DFT results

We ran r2SCAN meta-GGA on AcAg2F6 in C2/m and found that its distance between the nearest silver and fluorine atoms is 2.14 Å and its distance between the nearest actinium and fluorine atoms is 2.59 Å.
When Ba$_{3}$Pb$_{2}$BiO$_{9}$ in No. 2 is calculated with r2SCAN meta-GGA, the plasma frequency is 2.85 eV, the root mean square (RMS) electron velocity on the Fermi surface is 8.69 ×10⁵ m/s, the product of electrical resistivity ρ and carrier mean free path λ is 54.3 ×10⁻¹⁶ Ω m², the ω$_{p}$,min is 2.64 eV, the max. plasma freq. is 3.01 eV and the ρ$_{0λ}$ along the best axis is 49.3 ×10⁻¹⁶ Ω m².
We ran r2SCAN meta-GGA on YHfPt in Pnma and found that its DOS at the Fermi level (SOC included) is 0.65 per eV per atom and its SOC-corrected cohesive energy is 6.07 eV/atom.
We ran r2SCAN meta-GGA on Ti$_{3}$GaC$_{2}$ MAX phase and found that its interband part of Im ε(ω) at a photon energy of 0.5 eV is 43, its interband part of Im ε(ω) at a photon energy of 0.75 eV is 26, its interband part of Im ε(ω) at a photon energy of 1 eV is 21, its interband part of Im ε(ω) at a photon energy of 1.25 eV is 21, its interband part of Im ε(ω) at a photon energy of 1.5 eV is 19 and its interband part of Im ε(ω) at a photon energy of 2 eV is 20.
In the lab, K2PtF6 (P-3m1) shows a volume of 14.81 Å³/atom (diffraction). We ran r2SCAN meta-GGA on K$_{2}$PtF$_{6}$ (potassium hexafluoroplatinate) in No. 164 and found that its volume is 15 Å3/atom.
When Pd8AuGa2 in C2/m is calculated with r2SCAN meta-GGA, the electron occupation of the 4d subshell per palladium atom is 9.3, the occupied Pd 4d band center relative to the Fermi level is -2.60 eV, the electron occupation of the 5d subshell per gold atom is 9.7, the occupied Au 5d band center relative to the Fermi level is -4.09 eV, the electron occupation of the 4s subshell per gallium atom is 1.1 and the occupied Ga 4s band center relative to the Fermi level is -7.17 eV.
When Zr2Fe2Ir2GaAl in P-4m2 is calculated with r2SCAN meta-GGA, the plasma frequency is 2.84 eV, the root mean square (RMS) electron velocity on the Fermi surface is 3.67 ×10⁵ m/s, the product of electrical resistivity ρ and carrier mean free path λ is 24.4 ×10⁻¹⁶ Ω m², the ω$_{p}$,min is 2.63 eV, the max. plasma freq. is 3.22 eV and the ρ$_{0λ}$ along the best axis is 18.9 ×10⁻¹⁶ Ω m².
In experiments on Sb2XeF12 (P21), the density is 3.69 g/cm³ (monoclinic). We ran r²SCAN+rVV10 on Sb$_{2}$XeF$_{12}$ in No. 4 and found that its E$_{hull}$ is 1 meV/atom, its crystal binding energy relative to isolated atoms is 3.19 eV/atom, its calculated density is 4.07 g/cm3 and its ΔE$_{f}$ with SOC is -2.110 eV/atom.
We ran r2SCAN meta-GGA on C16 Zr$_{2}$Rh and found that its density of electronic states at ε$_{F}$ is 1.35 per eV per atom.
We ran r²SCAN+rVV10 on BiScSe$_{2}$ in No. 166 and found that its shear modulus of elasticity is 18.2 GPa, its modulus of elasticity in tension is 49.4 GPa, its ν is 0.36, its calculated density is 6.29 g/cm3, its hydrostatic bulk modulus is 54.2 GPa and its A^U is 6.9.
We ran r²SCAN+U on Sr$_{2}$CuAtO$_{6}$ in No. 87 and found that its plasma frequency is 0.74 eV, its root mean square (RMS) electron velocity on the Fermi surface is 3.23 ×10⁵ m/s, its product of electrical resistivity ρ and carrier mean free path λ is 315 ×10⁻¹⁶ Ω m², its ω$_{p}$,min is 0.53 eV, its max. plasma freq. is 1.04 eV and its ρ$_{0λ}$ along the best axis is 182 ×10⁻¹⁶ Ω m².
We ran r²SCAN+rVV10 on K$_{3}$LiMg$_{2}$Cl$_{8}$ in No. 164 and found that its E$_{hull}$ is 78 meV/atom, its crystal binding energy relative to isolated atoms is 3.51 eV/atom and its calculated density is 2.03 g/cm3.
We ran r2SCAN meta-GGA on La$_{6}$SnGe in No. 123 and found that its plasma frequency is 4.10 eV, its root mean square (RMS) electron velocity on the Fermi surface is 3.81 ×10⁵ m/s, its product of electrical resistivity ρ and carrier mean free path λ is 11.8 ×10⁻¹⁶ Ω m², its ω$_{p}$,min is 4.03 eV, its max. plasma freq. is 4.13 eV and its ρ$_{0λ}$ along the best axis is 11.5 ×10⁻¹⁶ Ω m².
We ran r2SCAN meta-GGA on Mo2CrGe in P42/mmc and found that its average spin moment per Cr atom including induced moments is 1.95 μB.
When PdSc$_{6}$Se$_{3}$S$_{2}$ in No. 12 is calculated with r2SCAN meta-GGA, the R at λ = 450 nm is 24 %, the R at λ = 550 nm is 37 %, the R at λ = 633 nm is 51 % and the R at λ = 650 nm is 52 %.
When ZrCu$_{2}$Al$_{5}$ in No. 139 is calculated with r2SCAN meta-GGA, the C$_{11}$ is 229 GPa, the C$_{12}$ is 48.1 GPa, the C$_{13}$ is 85.4 GPa, the C$_{33}$ is 196 GPa, the C$_{44}$ is 100 GPa and the C$_{66}$ is 61.2 GPa.